tetragonal Li3AsO4 [I4/mmm]; DFT (PBEsol) (remark: doubtful); calculated lowest direct bandgap 2.057 eV
monoclinic AlBN2 [Cm], +0.8% biaxial strain in the (100) plane; HSE06@PBE; calculated lowest direct bandgap 4.713 eV
β-Lu2Si2O7; DFT (PBE); calculated lowest direct bandgap 4.849 eV; vs expt.: optical gap 7.15 eV (10 K, exciton peak in synchrotron VUV luminescence excitation)
monoclinic ordered Hf0.25Ti0.75O2 [Cm], -2.25% biaxial strain in the (001) plane; GLLB-SC; calculated lowest direct bandgap 4.987 eV
Ga5P3As2 [I-4m2]; PBEsol+D3(BJ); calculated lowest direct bandgap 1.295 eV; vs expt.: GaP0.6As0.4 (alloy, F-43m): smallest direct gap 2.16 eV (polycrystal, 1e+17 carriers per cm³, 300 K, electroreflectance)
rhombohedral GaSbPAs [R3m]; PBEsol+D3(BJ) (remark: doubtful: the gap is so narrow that the bands may be crossed or inverted); calculated lowest direct bandgap 0.560 eV
BaSrHf2O6 [Fm-3m]; HSE06@PBE; calculated lowest direct bandgap 5.459 eV
monoclinic Be3ZnO3S [Pm]; HSE06@PBE; calculated lowest direct bandgap 2.575 eV
Sc2InGaO6 [P-3m1]; GW (G0W0@PBE); calculated lowest direct bandgap 3.460 eV
hexagonal ZrSiC2 [P63mc]; DFT (PBE); calculated lowest direct bandgap 0.899 eV
monoclinic HgZnSeTe [P2], -1.5% biaxial strain in the (001) plane; PBE+D3(BJ) (remark: doubtful: the gap is so narrow that the bands may be crossed or inverted); calculated lowest direct bandgap 0.445 eV
monoclinic SnCdO2 [Cm]; DFT-LDA; calculated lowest direct bandgap 1.433 eV
monoclinic Zn2ZrTiO6 [C2/m], -2% biaxial strain in the (001) plane; DFT (PBEsol); calculated lowest direct bandgap 2.499 eV
Cd3SeTe2 [Imm2], at 2 GPa; PBEsol0; calculated lowest direct bandgap 2.119 eV
rhombohedral ordered Sc0.75In0.25N [R-3m], -1.5% uniaxial strain along [0001]; DFT-LDA; calculated lowest direct bandgap 1.621 eV
rhombohedral ordered In0.5Al1.5O3 [R3]; HSE06@PBE; calculated lowest direct bandgap 5.504 eV
cubic ordered CdSe0.75S0.25 [P-43m], +1% biaxial strain in the (001) plane; DFT (PBEsol); calculated lowest direct bandgap 0.386 eV
trigonal MoSeS [P-3m1], -1.5% uniaxial strain along [11-20], other dimensions held; r²SCAN+D3(BJ); calculated lowest direct bandgap 0.930 eV
tetragonal TaN [I41md], -1% biaxial strain in the (001) plane; DFT (r2SCAN); calculated lowest direct bandgap 1.145 eV
cubic SiC7 [P-43m]; GW (G0W0@PBEsol); calculated lowest direct bandgap 3.960 eV
cubic Ga2ZnO4 [Fd-3m], on the lattice of Sc2ZnO4; DFT (PBE); calculated lowest direct bandgap 1.627 eV
tetragonal KLaTi2O6 [I-42m]; PW91; calculated lowest direct bandgap 2.007 eV
hexagonal GeC [P63/mmc]; PBEsol0; calculated lowest direct bandgap 2.510 eV
tetragonal ordered Hf0.75Ti0.25O2 [P-4m2]; PBE0; calculated lowest direct bandgap 4.479 eV